formula	space group	measured	functional	remark	result
Cr3Te4	I-43m	Cr3Te4 (monoclinic, C2/m): ordered moment 2.68 μB (single crystal, for Cr, 3 K, field-dependent magnetization M(H)), saturation moment per atom 0.986 μB	DFT-r2SCAN	-	largest local moment 3.44 Bohr magnetons; saturation magnetisation μ_0M_s 0.65 T; spin polarization ratio at the Fermi energy (absolute value) 96 %; ferromagnetic stabilization energy relative to the lowest competing magnetic order 67 meV per magnetic atom
HfMnBeO4	Pnma, No. 62	-	r2SCAN+U	-	largest local moment 4.20 Bohr magnetons; saturation magnetisation μ_0M_s 0.00 T; ferromagnetic stabilization energy relative to the lowest competing magnetic order -13 meV per magnetic atom
WVSb	I4/mmm, No. 139	-	DFT-r2SCAN	-	largest local moment 0.65 Bohr magnetons; saturation magnetisation μ_0M_s 0.00 T; spin polarization ratio at the Fermi energy (absolute value) 0.00 %; ferromagnetic stabilization energy relative to the lowest competing magnetic order -9.3 meV per magnetic atom
TiAgTe2	P3m1, No. 156	-	DFT-r2SCAN	the magnetic order is undecided	largest local moment 0.91 Bohr magnetons; saturation magnetisation μ_0M_s 0.11 T; ferromagnetic stabilization energy relative to the lowest competing magnetic order 0.0 meV per magnetic atom
Mn5Si3B	Cmc21, No. 36	-	DFT-r2SCAN	-	largest local moment 2.93 Bohr magnetons; saturation magnetisation μ_0M_s 1.42 T; spin polarization ratio at the Fermi energy (absolute value) 6 %; ferromagnetic stabilization energy relative to the lowest competing magnetic order 29 meV per magnetic atom
Mo8Pd7Nb14Se8S32	R3m, No. 160	-	DFT-r2SCAN	the magnetic order is undecided	largest local moment 0.94 Bohr magnetons; saturation magnetisation μ_0M_s 0.02 T; spin polarization ratio at the Fermi energy (absolute value) 40 %; ferromagnetic stabilization energy relative to the lowest competing magnetic order 1 meV per magnetic atom
Bi17GdTe17Se18S	P1, No. 1	-	r2SCAN+rVV10	the magnetic order is undecided	largest local moment 6.99 Bohr magnetons; saturation magnetisation μ_0M_s 0.05 T; ferromagnetic stabilization energy relative to the lowest competing magnetic order 0.0 meV per magnetic atom
Y2Hf3	Pbcm	-	DFT-r2SCAN	the magnetic order is undecided	largest local moment 0.57 Bohr magnetons; saturation magnetisation μ_0M_s 0.01 T; spin polarization ratio at the Fermi energy (absolute value) 8 %; ferromagnetic stabilization energy relative to the lowest competing magnetic order -1 meV per magnetic atom
Sn3MnCd3Ag8SiTe12S4	Pm, No. 6	-	r2SCAN+rVV10	-	largest local moment 4.24 Bohr magnetons; saturation magnetisation μ_0M_s 0.00 T; ferromagnetic stabilization energy relative to the lowest competing magnetic order -7 meV per magnetic atom
Bi4AuMn	P21/c, No. 14	-	DFT-r2SCAN	the magnetic order is undecided	largest local moment 3.94 Bohr magnetons; saturation magnetisation μ_0M_s 0.26 T; spin polarization ratio at the Fermi energy (absolute value) 29 %; ferromagnetic stabilization energy relative to the lowest competing magnetic order 1 meV per magnetic atom
Fe2Mn3GeSi2	Cmcm, No. 63	-	DFT-r2SCAN	-	largest local moment 3.33 Bohr magnetons; saturation magnetisation μ_0M_s 1.54 T; spin polarization ratio at the Fermi energy (absolute value) 23 %; ferromagnetic stabilization energy relative to the lowest competing magnetic order 23 meV per magnetic atom
VGd2O2Se2	C2/m, No. 12	-	DFT-r2SCAN	-	largest local moment 6.82 Bohr magnetons; saturation magnetisation μ_0M_s 0.00 T; ferromagnetic stabilization energy relative to the lowest competing magnetic order -33 meV per magnetic atom
YFe4B	P6/mmm	-	DFT-r2SCAN	-	largest local moment 2.80 Bohr magnetons; saturation magnetisation μ_0M_s 1.24 T; spin polarization ratio at the Fermi energy (absolute value) 6 %; ferromagnetic stabilization energy relative to the lowest competing magnetic order 24 meV per magnetic atom
Ta5Ru4O18	P42/mnm, No. 136	-	DFT-r2SCAN	the magnetic order is undecided	largest local moment 0.50 Bohr magnetons; saturation magnetisation μ_0M_s 0.12 T; spin polarization ratio at the Fermi energy (absolute value) 100 %
Ti2MnLaO6	Pmc21, No. 26	-	DFT-r2SCAN	-	largest local moment 3.99 Bohr magnetons; saturation magnetisation μ_0M_s 0.00 T; ferromagnetic stabilization energy relative to the lowest competing magnetic order -9 meV per magnetic atom
Ag11MoP4O16	I-4, No. 82	-	DFT-r2SCAN	the magnetic order is undecided	largest local moment 2.12 Bohr magnetons; saturation magnetisation μ_0M_s 0.10 T; spin polarization ratio at the Fermi energy (absolute value) 1 %; ferromagnetic stabilization energy relative to the lowest competing magnetic order -10 meV per magnetic atom